Calculated properties

Task: estimate the rigid-ion Morse (force field) result for BaTiO3 in Amm2 (remark: doubtful).
Answer: mean atomic volume 12.8 Å3/atom
Measurements on BaTiO3 (Amm2) find a volume of 12.85 Å³/atom (diffraction).

Q: What does r²SCAN give for LiAsSe2 in C2/m?
A: The ρ is 4.446 g/cc, the mean nearest-neighbour distance is 2.483 Å, the a-axis lattice constant is 7.918 Å, the cell length b is 7.922 Å, the c-axis length is 5.733 Å and the conventional unit cell angle β is 95.09 degrees.

Q: What does WC give for MoCu in P4/nmm (on the lattice of TiCu)?
A: The theoretical band gap is 0.00 eV.

Q: What does HSE06@PBE give for Rb2O6IBr in R3m (+1.5% biaxial strain parallel to (10-10))?
A: The theoretical band gap is 4.69 eV.

Task: estimate the GGA-PBEsol result for Au5Ag2 in R-3m (+1.5% biaxial strain in (0001), no Poisson relaxation).
Answer: N(E) within ~0.2 eV of E_F 0.296 states/eV per atom

Q: What does PBE+D3(BJ) give for MgSiAs2 in R-3m (remark: doubtful: it includes the strain energy of another functional's geometry)?
A: The E_f is -0.15 eV atom⁻¹.

Q: What does PET-OMat-S (machine-learned potential) give for MnFeCo3Pd3 in P4mm?
A: The mean atomic volume is 13.1 Å3/atom.

Task: estimate the GGA-PBEsol result for Hg3Zn3SSe5 in P3m1 (remark: doubtful).
Answer: c-axis length 20.57 Å

Task: estimate the LDA result for Janus SnSSe (+0.75% biaxial strain parallel to (0001)).
Answer: strain energy per atom 0.960 meV/atom and mean in-plane normal stress in the tension-positive convention 0.964 GPa

Task: estimate the r²SCAN result for W3MoO12 in I4mm (6 GPa) (remark: doubtful).
Answer: electron effective mass m* 0.26 m_e

Q: What does GW (G₀W₀@LDA) give for KMgAs in P4/nmm?
A: The theoretical lowest direct band-gap energy E_dir is 1.696 eV.

Q: What does GGA-PBE give for PdSi in Pmmn (lattice parameters set to NiSi values)?
A: The N(E) within ~0.2 eV of E_F is 0.219 states/eV per atom and the average Fermi velocity is 6.862 10⁵ m/s.